[PET-OMat-S (machine-learned potential)] Sn3N4 (#159): mean atomic volume = 17.4 Å3/atom
[r2SCAN+D3(BJ)] 3R-TaS2 (#160), external pressure of 1 GPa: mean atomic volume = 19.0 Å3/atom [expt.: TaS2 (Fmm2) at ambient pressure: volume = 35.06 Å³/atom (diffraction)]
[DFT (PBE)] SmMn6Ge4Si2 (#191): mean atomic volume = 14.4 Å3/atom
[DFT (PBEsol)] ordered In0.25Ga0.375Al0.375N (#6): mean atomic volume = 12.0 Å3/atom
[MS2] AuPb4 (#68), initial space group Ccce: mean atomic volume = 27.8 Å3/atom
[PW91] Be4MnZn (#216): mean atomic volume = 9.5 Å3/atom
[DFT (PBEsol)] CaCuSe2 (#123): mean atomic volume = 22.1 Å3/atom
[PET-OMat-S (machine-learned potential)] Ti3Zn (#25), +1.5% (001) biaxial strain: mean atomic volume = 16.7 Å3/atom
[bond-order (force field)] ordered Cd0.5Zn0.5Te (#156), +0.8% (0001) biaxial strain: mean atomic volume = 31.0 Å3/atom
[DFT (PBE)] ordered Ge2SbBr0.5I0.5 (#8): mean atomic volume = 29.0 Å3/atom
[PET-MAD-S 1.6 (machine-learned potential)] Ga3Al2InN3P3 (#157), -1.5% (11-20) biaxial strain: mean atomic volume = 15.5 Å3/atom
[SevenNet-0 (machine-learned potential)] layered perovskite Sr2MoO4: mean atomic volume = 15.0 Å3/atom
[DFT (PBEsol)] AuMnSb (#129): mean atomic volume = 18.7 Å3/atom [expt.: AuMnSb (F-43m): volume = 21.58 Å³/atom (diffraction)]
[DFT (r2SCAN)] CaY6Li (#187): mean atomic volume = 32.9 Å3/atom
[DFT (r2SCAN)] Pd6Ge2Si (#174), +1% (0001) biaxial strain: mean atomic volume = 14.9 Å3/atom
[DFT (r2SCAN)] Ge5C7 (#8): mean atomic volume = 12.3 Å3/atom